Simulation summary

crystal	space group	system	functional	remark	result	measured
Cd2Zn5O7	R3m	-	r2SCAN	-	D$_{calc}$ 6.084 g/cc; average nearest-neighbor distance ⟨d$_{NN}$⟩ 1.986 angstrom; cell length a 3.292 angstrom; lattice constant c 57.90 angstrom; mean distance between the cadmium site and the 4 closest atoms 2.161 angstrom	-
Ba2LaTaO6	R-3	-3% biaxial strain in the (0001) plane	r2SCAN	-	perpendicular strain ε$_{⊥}$ along the (0001) normal 4.173 %	-
Pb$_{5}$SSe$_{2}$Te$_{2}$	R3m, rhombohedral	-	MACE-MPA-0 (machine-learned potential)	-	mean atomic volume 31.6 Å³/atom	-
Cs$_{5}$H$_{4}$F	C2/m, monoclinic	-	HISS	-	calculated smallest direct gap 3.998 eV	-
Mn$_{3}$HgS$_{3}$Te	Pmm2, orthorhombic	at the lattice parameters of Mg$_{3}$HgS$_{3}$Te	SevenNet-0 (machine-learned potential)	without LO-TO splitting	top zone-centre optical mode 266 cm^-1	-
Cs$_{2}$GeP$_{2}$	Ibam, orthorhombic	-1.2% equibiaxial strain in (100)	HSE06	-	cell length a 7.658 angstrom; b lattice parameter 14.17 angstrom; lattice constant c 6.325 angstrom; D$_{calc}$ 3.874 g/cc; average nearest-neighbor distance ⟨d$_{NN}$⟩ 2.823 angstrom; minimum first-shell coordination distance d$_{min}$ of Ge 2.354 angstrom	-
BaSr4Ca	P4/mmm	-	WC	-	average DOS within approximately ±0.2 eV of the Fermi level 1.011 states/eV per atom	-
triclinic Br3CdCl3RbSb	No. 1	+0.8% uniaxial strain parallel to [100]	r2SCAN	-	longest center-to-vertex distance in the Sb coordination polyhedron 2.831 angstrom; average strain perpendicular to the loading direction -0.326 %	-
NbRh$_{2}$Zn intermetallic	I4/mmm, tetragonal	-	LDA	doubtful: it includes the strain energy of another functional's geometry	heat of formation -0.53 eV atom⁻¹	-
SC16 GaAs	Pa$\bar{3}$, cubic	-	r2SCAN	-	mean atomic volume 21.1 Å³/atom	GaAs (F-43m): volume = 22.59 Å³/atom (diffraction)
MgFeF6	R-3	+1.6% biaxial strain in the (0001) plane	r2SCAN	doubtful: two programs disagree under PBEsol	magnetic moment 0.50 μ_B/atom	-
strontium zinc mercury arsenide Sr$_{4}$Zn$_{3}$HgAs$_{4}$	P1, triclinic	-	PBE0	doubtful	calculated smallest direct gap 2.077 eV	-
rubidium iron oxide RbFeO$_{3}$	R$\bar{3}$m, rhombohedral	-	HSE06	-	heat of formation -0.79 eV atom⁻¹	-
half-Heusler NaCdAs	-	-	HSEsol	doubtful: the gap is so narrow that the bands may be inverted	harmonic mean of the directional hole effective masses 0.053 m_0	-
Ca$_{3}$MgAs$_{2}$N$_{6}$	P1, triclinic	-	PBEsol	-	mean atomic volume 14.2 Å³/atom	-
MnFeNiGa intermetallic	F$\bar{4}$3m, cubic	-	PBEsol+DMFT	-	max. long-lived d moment (PM state) 3.072 μB; highest instantaneous on-site magnetic moment of the d electrons 3.338 μB	-